compound & symmetry & case & lab value & method & result \\
\hline
TlCdIBr$_{2}$ & No. 140 & - & - & r²SCAN+rVV10 & net magnetic moment μ 0.0 Bohr magnetons per atom \\
LiBiS$_{2}$ & No. 141 & - & - & HSE06 & net magnetic moment μ 0.0 Bohr magnetons per atom \\
MnCuSb & F-43m & - & ordered moment = 3.9 μB (for Mn, at a low temperature, by neutron diffraction, on a powder and a single crystal) & r2SCAN & maximum local moment m$_{max}$ 4.20 μ_B; magnetisation μ$_{0M}$ 0.00 T; absolute spin polarisation at the Fermi level 0.0 %; energy of the lowest non-ferromagnetic order relative to the ferromagnetic state -47 meV per magnetic atom \\
SrAlPbH & P4/nmm & - & - & r²SCANh & mass per unit volume 5.96 g/cc; signed distance to the hull of all other phases (positive above) 54 meV/atom \\
Ti$_{4}$VS$_{5}$ & No. 187 & no spin & - & r2SCAN & bulk modulus B 153 GPa \\
Fe$_{2}$Sc$_{3}$B$_{3}$O$_{12}$ & No. 230 & - & - & r²SCAN+U & net magnetic moment μ 0.0 Bohr magnetons per atom \\
GdNiGa$_{4}$ & No. 63 & - & - & r2SCAN & net magnetic moment μ 0.0 Bohr magnetons per atom \\
GeReF$_{8}$ & No. 20 & - & - & r2SCAN & net magnetic moment μ 0.0 Bohr magnetons per atom \\
TcO2 & P21/c & - & - & r²SCAN+rVV10 & mean atomic volume 11 A^3/atom \\
Ge & F-43m & - & - & r2SCAN & formation enthalpy 0.2 eV/atom \\
NdInSb$_{2}$ & No. 20 & - & - & r²SCAN+rVV10 & mean atomic volume 28 A^3/atom \\
LiCH3 & I-43m & - & - & r2SCAN & formation enthalpy -0.2 eV/atom \\
CaZnSn & No. 216 & - & - & r2SCAN & net magnetic moment μ 0.0 Bohr magnetons per atom \\
CoMn3O8 & Pm & - & - & r²SCAN+U & formation enthalpy -1.6 eV/atom \\
ThTe$_{3}$ & No. 11 & - & - & vdW-DF-cx & formation enthalpy -0.9 eV/atom \\
PbMnF$_{6}$ & No. 148 & - & - & HSE06 & net magnetic moment μ 0.0 Bohr magnetons per atom \\